PBE+U predicts that Cu<sub>2</sub>NiInF<sub>7</sub> [Imma] has a volume of 13.5 Å³ per atom. MACE-MPA-0+D3(BJ) (machine-learned potential) gives GeSi3O8 [P321] (+1% biaxial strain in the (0001) plane) a volume of 16.5 Å³ per atom. DFT-PBE gives Mg<sub>3</sub>SeTe<sub>2</sub> [P3m1] a volume of 31.8 Å³ per atom. When unstrained YAs (Fm-3m) is measured, the volume is 24.21 Å³/atom (diffraction). CHGNet 0.3.0 (machine-learned potential) gives rock-salt YAs [Fm-3m] (-0.75% uniaxial strain along [001]) a volume of 24.7 Å³ per atom.